Computed values

When ordered ReSe₀.₅Te₁.₅ [P3m1] is calculated with LDA (VWN) (remark: doubtful), the magnetic moment is 0.00 μB/atom.
When 2H-GaSb is calculated with PBEsol, the volume is 28.6 Å³/atom.
When InBaKP₂ [P-4m2] is calculated with PET-OMAD-S (machine-learned potential), the lowest optical phonon at the zone centre (negative if imaginary) is -57.80 cm⁻¹.
When Al₃GaPAs₃ [Cm] (under uniaxial strain of +1.6% in the [010] direction, other dimensions fixed) is calculated with GFN1-xTB (tight binding), the energy relative to the unstrained cell is 1.930 meV/atom and the uniaxial stress, positive in tension is 1.732 GPa.
We ran PET-MAD-S 1.6 (machine-learned potential) on PbGe3 [P3m1] (remark: without LO-TO splitting) and found that its highest zone-center phonon is 264 cm-1.
We ran MACE-MPA-0 (machine-learned potential) on Na₃H₆AsO₇ [R3] and found that its volume is 10.0 Å³/atom.
We ran PET-OMAD-S (machine-learned potential) on wurtzite AlAs and found that its volume is 22.9 Å³/atom. As measured, AlAs (F-43m) has a volume of 22.67 Å³/atom (diffraction).
When Ga₆GdNa [P4/mmm] is calculated with MACE-MPA-0 (machine-learned potential), the bulk modulus is 46 GPa.